Computed values

- silver(I) bromide (P6₃/mmc): r2SCAN theoretical band gap 1.23 eV; vs expt.: AgBr (Fm-3m): band gap 2.5 eV (powder, UV-vis diffuse reflectance)
- KBi₂O₂F₃ (P4/nmm): r2SCAN theoretical band gap 4.02 eV
- lithium scandium oxide (I4₁/amd): an optimally tuned hybrid theoretical band gap 6.68 eV
- antimony telluride iodide (Pnma): r²SCAN+rVV10 theoretical band gap 1.18 eV; vs expt.: SbTeI (phase not stated): optical gap 1.28 eV (in the basal plane, light polarised E perpendicular to c)
- Li₄UO₅ (I4/m): HSE06 theoretical band gap 4.04 eV
- InGa₂Si₃S₃ (C2/m): r2SCAN theoretical band gap 1.42 eV
- perovskite praseodymium scandium oxide: HSE06 (remark: 4f levels left out) theoretical band gap 6.09 eV; vs expt.: band gap 4.74 eV
- IrICl₂ (Cmcm): HSE06 theoretical band gap 0.74 eV
- diantimony trioxide (R32): r2SCAN theoretical band gap 2.94 eV; vs expt.: Sb2O3 (senarmontite, Fd-3m): band gap 4.2 eV
- antiperovskite Rb3AuO (Pm-3m): HSE06 theoretical band gap 1.06 eV
- CsNaPdSb₂ (Cmcm): HSE06 theoretical band gap 1.06 eV
- Li₃H₂F (Cmcm): DD-r²SCANH theoretical band gap 5.53 eV